First-principles data

HSE06@PBE gives cubic Al4P3N (space group P-43m, cubic) a calculated band gap of 1.32 eV.

WC gives CuAu-type CuInSe2 (+2% (001) biaxial strain, out-of-plane dimension fixed) (remark: without LO-TO splitting) a highest-frequency Γ mode without LO–TO splitting of 194 cm⁻¹. When unstrained CuInSe2 (I-42d) is measured, the highest zone-centre phonon is 212 cm⁻¹ (unpolarised far-infrared reflectivity).

PBEsol gives trigonal AuCu5Sn6 (space group P-3m1, trigonal) a density of states within about 0.4 eV of the Fermi energy of 0.321 states/eV per atom.

SevenNet-l3i5 (machine-learned potential) predicts that orthorhombic ordered Mg0.5Cd0.5Se0.75Te0.25 (space group Pmm2, orthorhombic) has an enthalpy of formation of -0.86 eV per atom.

MACE-MPA-0 (machine-learned potential) predicts that fluorite-type PtSn2 (space group Fm-3m, cubic) has an isotropic shear modulus μ (Hill approximation) of 23.66 GPa, a modulus of elasticity (Hill average) of 64.85 GPa, a second-order elastic constant C11 of 132.1 GPa, a second-order elastic constant C12 of 59.41 GPa and a second-order elastic constant C44 of 17.63 GPa.

MEAM (force field) predicts that AlN (uniaxial strain ∥ [0001]: +0.8%) has a lowest zone-center optical phonon frequency (negative if imaginary) of 188.9 cm⁻¹.

PET-MAD-S 1.6+D3(BJ) (machine-learned potential) gives a sheet of ZrSe2 (+3% uniaxial strain in its plane, at right angles to a shortest lattice vector) a lowest zone-center optical phonon frequency (negative if imaginary) of 110.0 cm⁻¹.

PBE gives trigonal ordered Sn0.25Ge0.25Si0.5Se2 (space group P3, trigonal) a cell volume per atom of 38.5 Å³ per atom.